Simulation summary

Compound  Space group  Case  Theory  Remark  Result  experiment
Ta₂GaC MAX phase  P6₃/mmc, No. 194  -  PBEsol  -  mean atomic volume 14 Å³ per atom  -
BaMg₄Ge₂Si  P4/mmm, No. 123  -  PBEsol+D3(BJ)  doubtful: it includes the strain energy of another functional's geometry  formation energy per atom -0.4 eV atom⁻¹  -
Y₂ScAl₆  P6/mmm, No. 191  -  LDA  doubtful: it includes the strain energy of another functional's geometry  formation energy per atom -0.5 eV atom⁻¹  -
Be₂SnSiAs₄  I4̄, No. 82  biaxially strained by -0.8% in the (110) plane  evGW0@r2SCAN  -  calculated bandgap 1.3 eV  -
Zr₃Pd₄Sb₄  I4̄2m, No. 121  -  r²SCAN  -  electron band mass 0.55 m0  -
Ba2AuCu  Fm-3m  -  r²SCAN  -  density ρ 7.152 g/cm^3; average nearest-neighbor distance ⟨dNN⟩ 3.430 Å; a-axis length 7.921 Å; Ba-site bond length averaged over the 8 nearest neighbours 3.430 Å  -
Na₂LiInBr₄Cl₂  P1, No. 1  -  PBEsol  -  K0 13 GPa  -
Ba₂LaRuO₆  P1̄, No. 2  -  MS-B86bl  not the ground state  max. atomic spin moment ms 2.053 μ_B  ordered moment 1.96 μB (powder, for Ru, neutron diffraction)